Computed values

Formula & Symmetry & System & Functional & Remark & Result & observed \\
\hline
CoPt & Pm-3m & - & DFT-PBEsol & - & volume 13 Å³/atom & CoPt (P4/mmm): volume 13.34 Å³/atom (diffraction) \\
Ti$_{2}$CrC$_{2}$N & I4mm & - & PET-OMat-S (machine-learned potential) & without LO-TO splitting & highest zone-center phonon frequency 645 cm-1 & - \\
zinc-blende ZnTe & - & - & PET-OMat-S (machine-learned potential) & - & volume 30 Å³/atom & volume 28.22 Å³/atom (diffraction) \\
PdAg$_{5}$Sn$_{2}$ & Pmm2 & under biaxial strain of +2% in the (100) plane & DFT-PBE & doubtful & density of states within about 0.2 eV of the Fermi level 0.280 states/eV per atom; energy relative to the unstrained cell 5.497 meV/atom & - \\
Hf$_{2}$N$_{2}$ClBr & - & 2D sheet & PET-OMat-S (machine-learned potential) & - & mean in-plane Young's modulus of the sheet 129.1 N/m & - \\
FeNiN & P4/mmm & under biaxial strain of +1.5% in the (001) plane & PET-OMat-S (machine-learned potential) & - & volume 10 Å³/atom & - \\
VMn & Pm-3m & - & WC & - & bulk modulus 272 GPa & - \\
Hf3Zr2S3Se7 & P3m1 & -0.75% biaxial strain in the (0001) plane & r²SCAN+D3(BJ) & - & strain normal to the (0001) plane 0.316 % & - \\
HfGe3O8 & Cmmm & -1.2% biaxial strain in the (001) plane & DFT-PBEsol & - & energy relative to the unstrained cell 3.714 meV/atom; mean in-plane stress, positive in tension -4.582 GPa & - \\
NiCuB & Fdd2 & - & DFT-PBE & - & volume 10 Å³/atom & - \\
Li2LaIn & Fm-3m & on the lattice of Li2MgIn & DFT-r2SCAN & - & density of states within about 0.2 eV of the Fermi level 0.189 states/eV per atom; mean Fermi velocity 3.924 10⁵ m/s & - \\
GeSiS$_{4}$ & I-4 & - & DFT-PBE & - & formation energy -0.5 eV/atom & - \\
gallium antimonide-I & - & external pressure of 2 GPa & DFT-r2SCAN & - & enthalpy relative to the wurtzite structure -10.91 meV/atom & - \\
lanthanum aluminum oxide & P2$_{1}$/m & - & DFT-PBEsol & without LO-TO splitting & highest zone-center phonon frequency 720 cm-1 & - \\
MnCo$_{7}$ & P4/mmm & under biaxial strain of -1% in the (110) plane & DFT-PBE & - & volume 11 Å³/atom & - \\
Cr2OTeI2 & Pmm2 & - & rev-vdW-DF2 & - & formation energy -0.5 eV/atom & - \\
Cd2STe & P3m1 & P3m1 order with 25% unlike pairs & DFT-PBEsol & - & volume 29 Å³/atom & - \\
Bi$_{2}$TaNbO$_{8}$ & Pm & uniaxial strain ε = -1.5% along [100] & PBE0@PBE & - & calculated smallest direct gap 4.692 eV & - \\
tetragonal hafnium dioxide & - & - & DFT-r2SCAN & doubtful: two programs disagree under PBEsol & hole mass (harmonic mean over directions) 1.267 m_e & - \\
EuSiSb$_{2}$ & P3m1 & - & DFT-PBEsol & - & lattice constant a 3.940 Å; lattice constant c 9.210 Å; density 5.681 g/cm³; mean distance to the nearest neighbour 2.703 Å & - \\
ScCu$_{2}$ & I4/mmm & under biaxial strain of +1.6% in the (001) plane & DFT-PBE & - & density of states within about 0.2 eV of the Fermi level 0.393 states/eV per atom; mean Fermi velocity 5.039 10⁵ m/s; energy relative to the unstrained cell 3.232 meV/atom; mean in-plane stress, positive in tension 2.254 GPa & - \\
RuNiAl$_{2}$ & P4mm & ε = +1.5% along [001], all other strain components zero & RPBE & - & calculated band gap 0.0 eV & - \\
zinc-blende molybdenum mononitride & - & - & PW91 & doubtful: it includes the strain energy of another functional's geometry & formation energy -0.1 eV/atom & MoN (phase not stated): formation enthalpy -70 kJ/mol \\
Bi$_{5}$SbS$_{9}$ & - & 2D sheet, under an in-plane biaxial strain of +3% & HSE03 & - & electron affinity 5.5 eV & - \\
wurtzite CdS & P63mc & - & DFT-PBE & - & lowest optical phonon at the zone centre (negative if imaginary) 40.97 cm⁻¹ & - \\
PbSnPBi & R3m & external pressure of 4 GPa & DFT-PBE & - & density of states within about 0.2 eV of the Fermi level 0.356 states/eV per atom & - \\
calcium tin oxide & Pm-3m & cell parameters taken from CaTiO$_{3}$ & WC & doubtful & hole mass (harmonic mean over directions) 0.931 m_e & - \\
Sc$_{2}$BiAlO$_{6}$ & R3 & uniaxial strain ε = -1% along [0001] & revPBE & - & calculated smallest direct gap 2.562 eV & - \\
Hg$_{2}$STe & P-4m2 & uniaxial strain ε = +1.5% along [001] & DFT-PBEsol & - & lattice constant a 4.368 Å; lattice constant c 6.277 Å; density 7.778 g/cm³; mean distance to the nearest neighbour 2.644 Å; shortest distance from Hg to its first shell of neighbours 2.596 Å; longest distance from Hg to its first shell of neighbours 2.789 Å & - \\
sodium lanthanum titanate & I-42m & under biaxial strain of -1.2% in the (100) plane & DFT-PBE & - & volume 12 Å³/atom & - \\
HfSSe & C2/m & at 6 GPa & PBE+D3(BJ) & - & lowest optical phonon at the zone centre (negative if imaginary) 61.94 cm⁻¹ & - \\
GaP & R-3m & - & DFT (LDA) & - & hole mass (harmonic mean over directions) 0.220 m_e & GaP (phase not stated): hole mass 0.6 m_e (4 K) \\